{"compound": "Ca3SeTe2", "space_group": "P-3m1", "method": "DFT-r2SCAN", "heat of formation [eV/atom]": -2.04}
{"compound": "Rb2TaNbO6", "space_group": "Imm2", "system": "[010]–[100] shear strain: +1.12%", "method": "DFT-r2SCAN", "remark": "doubtful", "reciprocal of the direction-averaged inverse hole effective mass [m_e]": 1.656}
{"compound": "MnNi3", "space_group": "I4/mmm", "method": "PBEsol+DMFT", "calculated VBM–CBM gap [eV]": 0.00, "experimental value": "MnNi3 (ordered fcc, Pm-3m): band gap = 0 eV (metallic, no gap)"}
{"compound": "MoPd3", "space_group": "Pm-3m", "method": "DFT-r2SCAN", "calculated VBM–CBM gap [eV]": 0.00}
{"compound": "RuPtNi4", "space_group": "C2/m", "method": "DFT-PBEsol", "average distance from the Ru site to its 12 nearest neighbors [Å]": 2.534}
{"compound": "K4OBr2", "space_group": "I4/mmm", "system": "+3% uniaxial strain along [110], other dimensions held", "method": "DFT-PBEsol", "conduction-band effective mass [m_e]": 0.39}
{"compound": "calcite-type iron borate", "system": "ε_[0001] = +1%, uniaxial", "method": "DFT-r2SCAN", "reciprocal of the direction-averaged inverse hole effective mass [m_e]": 1.037, "maximum atom-resolved spin moment [μB]": 4.110, "strain energy per atom [meV per atom]": 0.467, "stress along the uniaxial loading direction (positive for tension) [GPa]": 2.002, "experimental value": "unstrained FeBO3 (R-3c): ordered moment = 4.7 μB (for Fe, at 77 K)"}
{"compound": "RbTl3I4", "space_group": "Cmmm", "method": "WC", "heat of formation [eV/atom]": -0.94}
{"compound": "LiZrPtGa", "space_group": "F-43m", "method": "DFT-PBEsol", "elastic stiffness constant C44 [GPa]": 103.6, "median of the energy distribution of optical transitions [eV]": 3.070, "ν_VRH": 0.290, "vL (polycrystal) [km s⁻¹]": 4.924, "polycrystalline transverse sound velocity [km s⁻¹]": 2.679, "θD from elastic constants [K]": 357.5}
{"compound": "Nb2ReTe6", "space_group": "C2/m", "method": "r2SCAN+D3(BJ)", "average volume per atom [Å³/atom]": 26.4}
{"compound": "Pt2NiAgCo8", "space_group": "P2/m", "method": "EAM (force field)", "modulus of rigidity (Hill average) [GPa]": 53.00, "isotropic Young's modulus in the Voigt–Reuss–Hill (VRH) scheme [GPa]": 144.8, "ν_VRH": 0.366, "vL (polycrystal) [km s⁻¹]": 4.629, "polycrystalline transverse sound velocity [km s⁻¹]": 2.125, "θD from elastic constants [K]": 310.3}
{"compound": "tetragonal triuranium silicide", "method": "r2SCAN+rVV10", "average DOS within approximately ±0.2 eV of the Fermi level [states/eV per atom]": 1.813}
{"compound": "Ta5Mo2", "space_group": "C2/m", "method": "DFT-PBEsol", "remark": "without LO-TO splitting", "ω_max(Γ) [cm⁻¹]": 224}
{"compound": "Sn3Pb3Se5Te", "space_group": "P3m1", "method": "MACE-MPA-0 (machine-learned potential)", "modulus of rigidity (Hill average) [GPa]": 19.58, "isotropic Young's modulus in the Voigt–Reuss–Hill (VRH) scheme [GPa]": 50.76, "elastic stiffness constant C11 [GPa]": 68.52, "elastic stiffness constant C12 [GPa]": 25.39, "elastic stiffness constant C13 [GPa]": 33.22, "elastic stiffness constant C33 [GPa]": 53.82}
{"compound": "Ni", "space_group": "Im-3m", "method": "DFT (LDA)", "average volume per atom [Å³/atom]": 10.1, "experimental value": "Ni (Fm-3m): volume = 10.94 Å³/atom (293 K, diffraction)"}
{"compound": "Rh3NiAl6", "space_group": "Amm2", "method": "DFT-r2SCAN", "average DOS within approximately ±0.2 eV of the Fermi level [states/eV per atom]": 0.437}
{"compound": "Hf6PtAl2", "space_group": "P-62m", "method": "TASK", "average DOS within approximately ±0.2 eV of the Fermi level [states/eV per atom]": 0.617}
{"compound": "CoRhAg14", "space_group": "Cmmm", "method": "PET-OMat-S (machine-learned potential)", "lowest zone-center optical phonon frequency (negative if imaginary) [cm⁻¹]": 62.19}
{"compound": "MoSn3Se8", "space_group": "P3m1", "method": "rev-vdW-DF2", "remark": "doubtful", "average DOS within approximately ±0.4 eV of the Fermi level [states/eV per atom]": 0.346}
{"compound": "Ba2AuP", "space_group": "R3m", "method": "DFT-HSE06", "calculated VBM–CBM gap [eV]": 1.37}
{"compound": "silver indium telluride (AgInTe2)", "space_group": "Pmn2_1", "method": "DFT-HSE06", "remark": "doubtful: it includes the strain energy of another functional's geometry", "energy relative to the ordered I-42d structure [meV per atom]": 60.74}
{"compound": "Cd2SeTe", "space_group": "P4/nmm", "method": "DFT-r2SCAN", "remark": "doubtful: it includes the strain energy of another functional's geometry", "heat of formation [eV/atom]": -0.50}
{"compound": "Y3PdNiCuAl3", "space_group": "P-6", "method": "SevenNet-0 (machine-learned potential)", "modulus of rigidity (Hill average) [GPa]": 16.71, "isotropic Young's modulus in the Voigt–Reuss–Hill (VRH) scheme [GPa]": 47.13, "elastic stiffness constant C11 [GPa]": 113.7, "elastic stiffness constant C12 [GPa]": 73.34, "elastic stiffness constant C13 [GPa]": 81.54, "elastic stiffness constant C33 [GPa]": 90.73}
{"compound": "CaVS3", "space_group": "Pnma", "method": "r2SCAN+rVV10", "heat of formation [eV/atom]": -1.57}